Simulation summary

CCdFKO3 (space group #187) by HSE06@PBE => theoretical energy band gap 3.76 eV [experiment: optical gap 5.46 eV (powder, UV-vis diffuse reflectance)]
fluorite cadmium difluoride by GGA-PBEsol => density 6.358 g/cc, average nearest-neighbor distance ⟨dNN⟩ 2.337 Å, unit cell dimension a 5.396 Å, mean distance between the cadmium site and the 8 closest atoms 2.337 Å [experiment: density 6.33 g/cm³ (298 K), a = 5.389 Å (fluorite)]
ordered Hg0.5Zn0.5Cl2, sheet, lattice fixed to that of HgZnBr4 by LAK => E_vac − E_VBM 8.04 eV
ordered TiNbSi1.5Ge0.5 (space group #25) by optB88-vdW => density of states within about 0.2 eV of the Fermi energy 0.488 states/eV per atom
GaHfZr (space group #46) by LDA => density of states within about 0.2 eV of the Fermi energy 0.896 states/eV per atom
perovskite potassium metatantalate by GGA-PBE => theoretical energy band gap 2.19 eV [experiment: band gap 3.6 eV (perovskite)]
Zr2N2O (space group I4/mmm) by GGA-PBEsol (remark: doubtful) => effective mass of electrons 0.32 m₀
TaNb6N7 (space group R-3) by MACE-MPA-0 (machine-learned potential) => V/N 11.2 A^3/atom
MoN2Nb (space group #164), -1.5% equibiaxial strain in (0001) by revPBE => theoretical energy band gap 0.00 eV
ordered TiSi0.5Ge0.5 (space group #12), +2% equibiaxial strain in (001) by GGA-PBEsol => first-shell Ge bond distance (max.) 2.920 Å, strain perpendicular to the (001) plane -1.583 %
simple cubic elemental tin by LAK => V/N 31.7 A^3/atom [experiment: Sn (I41/amd): volume 27.05 Å³/atom (diffraction)]
cubic rubidium niobate by r²SCAN+rVV10 => GH 130.4 GPa, VRH Young's modulus 320.1 GPa, elastic stiffness coefficient c11 410.3 GPa, elastic stiffness coefficient c12 88.67 GPa, elastic stiffness coefficient c44 113.3 GPa